Simulation summary

r2SCAN predicts that tetragonal SrHo2Al2O7 in No. 139 has a G-modulus of 121 GPa and a Young's modulus (Y) of 301 GPa.

HSE06 gives Pb4(CO3)I6·H2O in P21/m a calculated smallest direct band-gap energy E_g,dir of 3.11 eV.

r2SCAN+rVV10 predicts that monoclinic TlAuBr4 in No. 15 has a volume per atom of 31.0 A^3/atom.

r2SCAN+rVV10 predicts that the (01-18) surface of Sc4SbS3 in R-3m has a work function φ of 3.15 eV.

HSE06 predicts that orthorhombic YInS3 in No. 62 has a calculated smallest direct band-gap energy E_g,dir of 2.60 eV and a calculated band gap including spin-orbit coupling of 2.59 eV.

LDA predicts that rhombohedral Ca2Al7 in No. 166 has a volume per atom of 19.4 A^3/atom.

r2SCAN gives triclinic Zn16PtSi15O48 in No. 1 a D_calc of 4.56 g/cm3, a signed distance to the hull of all other phases (positive above) of 67 meV/atom and an E_coh per atom of 5.28 eV atom⁻¹.

r2SCAN gives LiCu3Ru2O6 in C2/m a highest magnetic moment on any atom of 1.13 μ_B, a net magnetization of 0.00 T and an energy of the lowest non-ferromagnetic order relative to the ferromagnetic state of -3 meV per magnetic atom.

an optimally tuned hybrid with spin-orbit coupling predicts that orthorhombic TiGeO4 in No. 65 has a calculated VBM–CBM gap of 3.33 eV.

r2SCAN gives tetragonal Hf3Ge in No. 86 a volume per atom of 20.2 A^3/atom.

DD-r2SCANH with spin-orbit coupling predicts that triclinic KCu7P16 in No. 1 has a calculated VBM–CBM gap of 1.04 eV.

r2SCAN+U gives tetragonal Sr8Fe8O23 a G-modulus of 88 GPa and a Young's modulus (Y) of 223 GPa.

r2SCAN gives IrZn in P-6m2 a G-modulus of 110 GPa and a Young's modulus (Y) of 285 GPa.

the study of a defect in DD-RSH-CAM (with r2SCAN's lattice and size correction) gives a vacant Zn site in orthorhombic Hg2ZnS3 in No. 36 a DD-RSH-CAM donor transition level below the conduction band minimum of 0.64 eV, a defect acceptor ionization energy E_A − E_V from DD-RSH-CAM of 1.03 eV and a deepest defect level from the nearest band edge (DD-RSH-CAM) of 0.64 eV.

r2SCAN+rVV10 predicts that orthorhombic MgZn3Te4 in No. 31 has a D_calc of 5.14 g/cm3, a signed distance to the hull of all other phases (positive above) of 16 meV/atom and an E_coh per atom of 2.73 eV atom⁻¹.

r2SCAN+rVV10 gives shortite Na2Ca2(CO3)3 a volume per atom of 11.8 A^3/atom. In the lab, it shows a volume of 12.12 Å³/atom (diffraction).